Computed values

Within GGA-PBEsol, Rb2YBiTe4 in P2/m is found to have a transverse speed of sound in a polycrystal of 1.718 km/s and an elastic Debye temperature of 170.8 K.
AuCa₂Pd in #225 (-0.5% equibiaxial strain in (110)) was studied in SOGGA (remark: without LO-TO splitting), where its highest zone-center phonon frequency equals 222 cm-1.
Br₆CsIn₂Y in #146 was studied in WC, where its formation energy equals -1.62 eV/atom.
Within GGA-PBEsol, baddeleyite O₂Ti (+4.5% [100]/[010] shear strain) is found to have an energy relative to the unstrained cell of 7.914 meV/atom and a shear stress of 5.854 GPa.
Al4Se3S3 in Cm (-0.5% uniaxial strain along [001]) was studied in GW (G0W0 from r²SCAN), where its calculated smallest direct gap equals 2.766 eV.
Within Stillinger-Weber (force field), Cd₃Hg₂STe₄ in #160 is found to have a shear modulus (Hill average) of 19.72 GPa, a Young's modulus (Hill average) of 51.77 GPa, an elastic constant C11 of 74.26 GPa, an elastic constant C12 of 32.59 GPa, an elastic constant C13 of 30.54 GPa and an elastic constant C33 of 78.25 GPa.
CaLi₂Na₂P₂ in #166 was studied in r²SCAN+D3(BJ)-ATM, where its formation energy equals -0.85 eV/atom.
Within rVV10, GeO in #44 (under an applied pressure of 2 GPa) is found to have a volume of 17.5 Å³/atom.
Within LDA, MgLa2GeO6 in R-3 (+3% uniaxial strain along [11-20]) (remark: doubtful) is found to have a volume of 11.5 Å³/atom.
CsH₂RbS₂ in #6 was studied in HISS, where its calculated smallest direct gap equals 4.697 eV.
Within HSEsol, Au₂CaInS₄ in #121 is found to have a calculated band gap of 0.00 eV.
Within r²SCAN, CuInNi₂ in #119 is found to have a resistivity from phonons at 300 K (in the basal plane) of 7.975 μΩ cm, a resistivity from phonons at 300 K (along c) of 5.978 μΩ cm, an electron-phonon coupling constant λ of 0.179 and an electrons' mean free path at 300 K of 12.53 nm.
Within r²SCAN, N₂ScZr in #123 (-1% axial strain in the [110] direction) is found to have a lattice constant a of 3.199 Å, a lattice constant c of 4.541 Å, a density of 5.867 g/cm³, a mean distance to the nearest neighbour of 2.249 Å, a shortest distance from N to its first shell of neighbours of 2.249 Å and a longest distance from N to its first shell of neighbours of 2.276 Å.
Within r²SCAN+rVV10, CsI₄K₂Tl in #10 is found to have a volume of 46.3 Å³/atom.
Pt₂RuV in #123 was studied in PET-OMat-S (machine-learned potential), where its formation energy equals -0.38 eV/atom.
Ba2CdAs2 in Cmc21 was studied in r²SCAN, where its volume equals 32.9 Å³/atom. In experiments on it, the volume is 32.18 Å³/atom (150 K, diffraction).
Within GGA-PBEsol, A15 V3Au in Pm-3n (-1.2% biaxial strain in the (001) plane) is found to have an energy relative to the unstrained cell of 5.126 meV/atom and a mean in-plane stress, positive in tension of -5.328 GPa.
Within r²SCAN+D4, As₂Ba₃In₂P₂ in #5 is found to have a mean electron effective mass of 0.29 m_e.
Al₃As₄Ga₂InSb₂ in #8 (+3% axial strain in the [100] direction) was studied in PBEsol+D3(BJ) (remark: doubtful: the gap is so narrow that the bands may be crossed or inverted), where its calculated band gap equals 0.02 eV.
GaSnZn₂Zr₂ in #187 was studied in HSEsol, where its density of states within about 0.2 eV of the Fermi level equals 0.225 states/eV per atom.
Within r²SCAN, ordered Ge₀.₂₅Si₀.₇₅ in #59 (+1.5% equibiaxial strain in (001)) is found to have an energy relative to the unstrained cell of 4.781 meV/atom and a mean in-plane stress, positive in tension of 2.517 GPa.
Within SevenNet-l3i5 (machine-learned potential), CuLaO₂ in #194 is found to have a shear modulus (Hill average) of 24.68 GPa, a Young's modulus (Hill average) of 68.70 GPa, an elastic constant C11 of 146.2 GPa, an elastic constant C12 of 68.16 GPa, an elastic constant C13 of 82.37 GPa and an elastic constant C33 of 217.6 GPa.
AgAu₃Sn in #8 was studied in r²SCAN-L (remark: doubtful: it includes the strain energy of another functional's geometry), where its energy of mixing from Ag4Sn and Au4Sn in the I4/m structure equals -32.07 meV/atom.
Within HSE06+D3(BJ), S₅TeTiW₂ in #8 (remark: doubtful) is found to have a hole mass (harmonic mean over directions) of 1.298 m_e.